Lattice constant a, by material and method

Ba2ZnMoO6 (Fm-3m). Calculations give 8.117 Å with r2SCAN, 8.184 Å with PBE, 8.1 Å with HSE06, 8.065 Å with PBEsol and 7.996 Å with LDA. Experiment gives 8.103 Å.

GdRu4Sn6 (I-42m). Calculations give 6.921 Å with PBE+U and 6.83 Å with PBEsol. Measurements give 6.852 Å (X-ray diffraction).

hexagonal MnNiGe. Calculations give 4.079 Å with PBE. Experiment gives 4.066 Å (Ni2In type) and 4.06 Å (NiAs type).

TiC (P63/mmc). Calculations give 3.043 Å with r2SCAN, 3.583 Å with PBEsol and 3.614 Å with PBE. Measurements give 3.06 Å (hexagonal martensite, deformation-induced martensite).